r2SCAN predicts that Mn2CoIn [F-43m, #216] (remark: not the ground state; without LO-TO splitting) has a top optical phonon of 248 cm-1.
PET-OMAD-S+D3(BJ) (machine-learned potential) gives Cd3Hg3S4Se2 [P3m1, #156] (remark: without LO-TO splitting) a top optical phonon of 297 cm-1.
PBEsol gives Mg2Si [Fm-3m] (remark: without LO-TO splitting) a top optical phonon of 282 cm-1. In experiments on it, the highest zone-centre phonon is 267 cm⁻¹ (at 300 K).
HSE06 gives CaLa2Cd3 [P4/mmm, #123] (keeping the CaLa2Zn3 lattice) (remark: without LO-TO splitting) a top optical phonon of 186 cm-1.
HSE06 gives InAlGe2 [P4/mmm, #123] (keeping the InAlSn2 lattice) (remark: doubtful: it relaxed to a cell whose proportions differ from the given one's by over 8%; without LO-TO splitting) a top optical phonon of 215 cm-1.
PET-OMat-S (machine-learned potential) gives Ga3In2Bi5 [I-4m2, #119] ((100) in-plane biaxial strain of +1.6%) (remark: without LO-TO splitting) a top optical phonon of 166 cm-1.
PET-OMAD-S (machine-learned potential) predicts that InAl5As3Sb3 [P3m1, #156] ((11-20) in-plane biaxial strain of -0.5%) (remark: without LO-TO splitting) has a top optical phonon of 357 cm-1.
r2SCAN+D3(BJ) gives GeAlSbSe [P3m1, #156] (remark: without LO-TO splitting) a top optical phonon of 401 cm-1.
PBEsol gives CaCdSn3O8 [Cm] (on the lattice of SrCaSn3O8) (remark: without LO-TO splitting) a top optical phonon of 581 cm-1.
HSE06 gives InGa3P3Sb [Pm, #6] (remark: without LO-TO splitting) a top optical phonon of 350 cm-1.
MACE-MPA-0 (machine-learned potential) gives Lu2Rh3Ge [R-3m, #166] (remark: without LO-TO splitting) a top optical phonon of 259 cm-1.
r2SCAN gives cadmium metaphosphate [P-31m, #162] (remark: without LO-TO splitting) a top optical phonon of 898 cm-1.